Computed values

According to GGA-PBEsol, a (110) slab of Cs2SnBr2I4 (Imm2) (d_slab = 13.2 Å) has a mean distance to the nearest neighbour of 2.993 Å, a distance between the film's outermost nuclei of 10.03 Å and a shortest distance between two atoms of 2.627 Å. At the WC level, a nanosheet of ferrous sulfide (FeS) shows a work function of 4.8 eV. At the HSE06@PBE level, a (100) slab of ferroelectric orthorhombic hafnia (d_slab = 10.4 Å) shows a theoretical smallest direct gap of 5.917 eV. In experiments on bulk HfO2 (monoclinic, P21/c), the smallest direct gap is 5.61 eV (powder, 300 K, diffuse reflectance). At the r2SCAN+D4 level, a nanosheet of HAlO2 shows an ionization energy of 6.1 eV. At the GGA-PBEsol level, zinc at the copper position in copper indium oxide (CuInO2) (C2/m) ((11-20)-oriented, in-plane biaxial strain of +0.75%, 1 of 9 sites doped) shows a lattice constant a of 5.774 Å, a lattice constant b of 3.309 Å, a lattice constant c of 6.107 Å, a mean distance from the doped site to its 2 nearest neighbours of 1.823 Å and a change in volume per atom of 0.769 %. At the GGA-PBEsol level, a (11-20) slab of ordered Zr0.5Ti0.5N (P-6m2) (d_slab = 4.6 Å) shows a work function of 3.5 eV. According to GGA-PBEsol, a (11-20) slab of MoIr (P-6m2) (d_slab = 8.2 Å) has a work function of 4.6 eV. At the r²SCAN level, I substituting for Se in a sheet of GaSe (1 in 18) shows a lattice constant a of 3.815 Å, a height between the outermost atoms of 4.934 Å, a mean distance from the doped site to its 3 nearest neighbours of 2.806 Å and a change in area per atom of 2.459 %. According to GGA-PBE, Mg5In2 (C2/m) has a volume of 23 Å³/atom. According to r²SCAN, neutral interstitial germanium in ordered Ge1.5Si1.5N4 (P-6) (28-atom simulation cell, with respect to the elemental phases) (remark: doubtful: it includes the strain energy of another functional's geometry) has a formation energy of 5.6 eV. According to GGA-PBEsol, a (110) slab of LiPd2Sn (Fm-3m) (d_slab = 8.9 Å) has a theoretical band gap of 0.0 eV. According to HSE03, MoAsF (R3m) has a theoretical smallest direct gap of 1.952 eV. At the PBEsol+D3 level, a (110) slab of cubic gallium(III) nitride (d_slab = 7.9 Å) shows an electron affinity of 4.2 eV. As measured, GaN (P63mc) has an electron affinity of 4.1 eV. At the SevenNet-l3i5 (machine-learned potential) level, a neutral zirconium monovacancy in ZrTa2C3 (P-3m1) (24-atom simulation cell, with respect to the elemental phases) shows a formation energy of 5.5 eV. According to PET-OMAD-S (machine-learned potential), a (100) slab of TiMoN (I-4m2) (d_slab = 4.2 Å) has a surface energy of 1.9 J/m2. According to LDA, silicon at the aluminum position in cobalt aluminide (CoAl) (P2_13) (25% Si doping) has a density of states within about 0.4 eV of the Fermi level of 0.860 states/eV per atom. At the r2SCAN+D3(BJ) level, the (110) surface of rock-salt MgSe (Fm-3m) (9.7 Å film) shows a surface energy of 1.0 J/m2. At the TPSS level, L12 FeNi3 (Pm-3m) shows a net magnetic moment of 1.2 μB/atom. In the lab, it shows a saturation moment per atom of 1.2 μB (Cu3Au type, 0 K, ordered state). According to r²SCAN, a nanosheet of BaBiS2F has an electron affinity of 4.3 eV. According to LDA, the (100) surface of GeSc2Se2Te2 (Imm2) (8.4 Å film) has an electron affinity of 4.4 eV. At the MACE-MPA-0 (machine-learned potential) level, a (110) slab of BeCo2Si (Fm-3m) (d_slab = 7.5 Å) shows a surface energy of 2.1 J/m2. At the r²SCAN level, silicon at the carbon position (site 2 of 4) in HfTa2C3 (P2/m) (8.33% Si doping) shows a lattice constant a of 5.603 Å, a lattice constant b of 3.240 Å, a lattice constant c of 7.925 Å, a mean distance from the doped site to its 6 nearest neighbours of 2.434 Å and a change in volume per atom of 4.130 %. According to r²SCAN, gallium at the cadmium position in ordered Mg0.25Cd0.25Zn0.5O (Amm2) (sublattice concentration 1/4) has a substitution energy of -1.6 eV. According to MACE-MPA-0 (machine-learned potential), Mn2Fe3 (Fmmm) has a formation energy of 0.1 eV/atom.